Calculated properties

AlGaO$_{4}$Zn [P4$_{1}$22] by DFT-r2SCAN => mean atomic volume 10 Å³/atom
CuMgS$_{3}$Y [Pnma] by DFT-r2SCAN => heat of formation -1.6 eV per atom
MoSi2-type PdZr$_{2}$ [I4/mmm] by DFT-r2SCAN => G 50 GPa, elastic modulus 133 GPa
CdMnPd$_{2}$ [P2/m], (001) slab by DFT-r2SCAN => r2SCAN molecular adsorption energy of H$_{2}$S -0.24 eV
Co$_{2}$Se$_{13}$Ta$_{4}$ [C2/m], (20$\bar{1}$) slab, spin polarization neglected by r2SCAN+rVV10 => workfunction 5.0 eV
InNbO$_{3}$ [P4mm] by r2SCAN+rVV10 => mass density 5.83 g/cc, cohesive energy 5.82 eV per atom, density of states at the Fermi energy 0.027 per eV per atom
ArXe35 [P-6m2], (11-20) surface by r2SCAN+rVV10 => surface energy per unit area 0.1 J/m2
Cu$_{3}$PaTe$_{4}$ [P$\bar{4}$3m], (310) slab by r2SCAN+rVV10 => surface energy per unit area 0.4 J/m2
O$_{4}$Sn$_{2}$Ti [P4$_{2}$/mbc] by DFT-HSE06 => calculated lowest direct bandgap 2.03 eV, calculated band gap with SOC 1.98 eV [experiment: band gap = 1.5 eV (powder, surface photovoltage spectroscopy), optical gap = 1.5 eV (roughly, the onset of the photovoltage, at an unstated temperature, by surface photovoltage spectroscopy, on a powder)]
Al$_{6}$Be$_{8}$Mg$_{3}$N$_{16}$Si$_{2}$ [P$\bar{3}$m1] by DFT-r2SCAN => mass density 3.12 g/cc, energy relative to competing phases 83 meV atom⁻¹, cohesive energy 5.40 eV per atom
B$_{30}$KSb$_{6}$Sc$_{18}$ [P$\bar{3}$1m] by DFT-r2SCAN => Wulff-shape surface energy Σγ_hkl A$_{hkl}$/ΣA_hkl 0.69 J/m2, fractional area of the dominant set of symmetry-equivalent faces on the Wulff polyhedron 75 %, Wulff shape flatness 5.75, elongation of the equilibrium crystal shape 1, Wulff crystal sphericity 0.58, formation energy E$_{f}$ of 5 nm NPs -0.695 eV per atom
Al$_{2}$CdCsGa$_{3}$Se$_{9}$Te$_{3}$Zn$_{3}$ [P1] by the study of doping limits (r2SCAN+rVV10, against HSE06's band edges) => E$_{F}$ − E$_{V}$ at the p-type doping limit 1.06 eV, n-type doping limit below the conduction band minimum 1.09 eV, doping limit (lesser of n-type and p-type) 1.06 eV
ScMg2Rh2 [I4/mmm] by DFT-r2SCAN => heat of formation -0.7 eV per atom
ordered InSb$_{0.25}$As$_{0.5}$P$_{0.25}$ [P$\bar{4}$2m] by DFT-HSE06 => calculated band gap 0.3 eV
Al$_{4}$CuNa$_{2}$Si$_{2}$ [I4/mmm], (001) slab by DFT-r2SCAN => workfunction 2.2 eV
Fe$_{2}$SiZr [Fm$\bar{3}$m], (100) slab, spin polarization neglected by DFT-r2SCAN (remark: may be polar) => surface energy per unit area 2.7 J/m2
BCaO$_{3}$SbSr$_{2}$ [P6$_{3}$/mmc] by DFT-r2SCAN => mass density 4.07 g/cc, energy relative to competing phases 21 meV atom⁻¹, cohesive energy 5.44 eV per atom
La$_{6}$O$_{6}$Se$_{3}$Te$_{2}$Zn$_{2}$ [Imm2] by DFT-r2SCAN => bulk modulus B$_{0}$ 70 GPa
ordered Mg$_{0.6}$Zn$_{0.4}$O [C2/m] by DFT-r2SCAN => mass density 4.98 g/cc, energy relative to competing phases 38 meV atom⁻¹, cohesive energy 4.63 eV per atom
Ho$_{3}$N$_{4}$OP [I4/mcm] by DFT-r2SCAN => bulk modulus B$_{0}$ 196 GPa
BeCdTe$_{2}$ [I$\bar{4}$2d], H$_{\mathrm{i}}$ defect by the study of a defect in HSE06 (with r2SCAN+rVV10's lattice and size correction) => HSE06 donor ionization energy 1.67 eV, HSE06 defect acceptor level above the VBM 1.04 eV, min(E$_{T}$ − E$_{V}$, E$_{C}$ − E$_{T}$) for the deepest defect level in HSE06 1.04 eV, H⁺ interstitial formation energy at the valence band edge with respect to gas-phase H$_{2}$ (HSE06 hybrid functional) 1.14 eV
Co$_{2}$CuGeHfInSnTa$_{2}$ [P3m1] by DFT-r2SCAN => mass density 11.02 g/cc, cohesive energy 5.28 eV per atom
LuGa3 [P63/mmc], (0001) surface by DFT-r2SCAN => workfunction 4.3 eV
GaRbSe$_{3}$ [C2/m] by r2SCAN+rVV10 => mass density 4.23 g/cc, energy relative to competing phases 59 meV atom⁻¹, cohesive energy 3.25 eV per atom
Ba4ErO12Ru3 [C2/m], neutral O monovacancy by DFT-r2SCAN (remark: 4f moments left out) => change in total cell magnetization due to one vacancy 0.00 μ_B
CoO$_{4}$V [C2/m] by r2SCAN+U => mean atomic volume 11 Å³/atom
CdClHO [R$\bar{3}$m] by HSE06+D3 => mean atomic volume 15 Å³/atom [experiment: CdClHO (P63mc): volume = 14.87 Å³/atom (diffraction)]
F$_{5}$H$_{5}$Hg$_{3}$O$_{3}$ [P2$_{1}$] by r2SCAN+rVV10 => bulk modulus B$_{0}$ 43 GPa
CaPd3Se4 [Pm-3n] by DFT-r2SCAN => bulk modulus B$_{0}$ 88 GPa
La$_{2}$ORaSSn [P4/nmm] by r2SCAN+rVV10 => mass density 6.28 g/cc, energy relative to competing phases 28 meV atom⁻¹, cohesive energy 5.43 eV per atom, density of states at the Fermi energy 0.16 per eV per atom
Na2Ca9Sn3O4 [Cmmm], (010) surface by DFT-r2SCAN (remark: on (010), with the saddle 0.66 eV below the gas) => r2SCAN activation energy for NH$_{3}$ dissociation from the gas phase 0.00 eV
FeNi$_{15}$Zn$_{4}$ [P$\bar{1}$], (001) slab by RPBE (remark: on (001), C next to Ni, O to Fe and Zn) => dissociative adsorption barrier of gas-phase CO$_{2}$ (RPBE) 0.63 eV, CO$_{2}$ dissociation TS energy (RPBE) 0.63 eV, DFT-RPBE energy of side-by-side CO$_{2}$ dissociation products -0.12 eV